DFT results

| Formula | Symmetry | System | Method | Remark | Maximum local spin moment [μ_B] | measured |
|---|---|---|---|---|---|---|
| SrNiO2 | Cmcm | - | HSE06 | - | 0.001 | - |
| lithium iron(II) chloride | Cmmm | - | r²SCAN | - | 3.525 | - |
| AgCrSeTe | R3m | (11-20) surface, 5.6 Å film | PBEsol | - | 3.437 | - |
| MnHfO₃ | R3c | - | PBE | - | 4.636 | - |
| HfZrSi2O8 | I-4m2 | neutral H interstitial, 36-atom cell | r²SCAN | doubtful: differences from other cells or methods may come from unequal k-meshes, smearings or other settings | 0.296 | - |
| Cu3In2AlO6 | P-3m1 | neutral Al vacancy, 48-atom cell | PBEsol | - | 0.223 | - |
| (112̄0)-oriented GdInN₂ surface | R3̄m | 3.5 Å thin film | PBE | - | 6.759 | - |
| chi-WCo₃ | - | - | PBE | - | 0.377 | - |
| beta-cristobalite silica | I4̄2d | neutral silicon vacancy, 24-atom supercell | r²SCAN | doubtful | 0.741 | - |
| (0 0 1)-oriented wolframite-type manganese molybdate surface | - | 7.5 Å thin film | PBE | not the ground state | 3.811 | - |
| Na2RuO3 | C2/m | - | MS2 | - | 1.456 | - |
| (1 1 1)-oriented bcc iron surface | Im3̄m | 6.6 Å thin film | PBE | - | 2.835 | - |
| CsKMnH6 | F-43m | (110) surface, 9.0 Å film | PBEsol | - | 2.996 | - |
| rutile magnesium fluoride | - | oxygen-for-fluorine substitution, substituted fraction x = 1/16 | PBEsol | doubtful | 0.778 | - |
| MnTi2SnO6 | R3 | - | PBEsol | - | 4.378 | - |
| lanthanum yttrium oxide | P3m1 | neutral lithium interstitial, 30-atom supercell | PBEsol | - | 0.128 | - |
| manganese phosphorus trisulfide | C2/m | freestanding sheet, 2 monolayers | LDA | not the ground state | 4.644 | - |
| zinc-blende scandium nitride | F4̄3m | neutral lithium interstitial, 32-atom supercell | vdW-DF | - | 0.065 | - |
| (112̄0)-oriented sodium chromium disulfide surface | P3̄m1 | 5.3 Å thin film | LDA | - | 2.728 | - |
| copper chromium disulfide | R3m | - | HSE06 | - | 3.115 | ordered moment = 2.37 μB (for Cr, by neutron diffraction) |
| chromium sulfide bromide | Pmmn | freestanding sheet, 1L | PBE | - | 2.800 | - |
| ZnWO4 | P2/c | Cl substituting for O (2-fold site), 1 in 16 | r²SCAN | doubtful | 0.333 | - |
| TiMoN₂ | P3m1 | - | r²SCAN | doubtful | 0.483 | - |
| Tl2FeGeTe4 | I-42m | (100) surface, 8.2 Å film | PBEsol | - | 3.128 | - |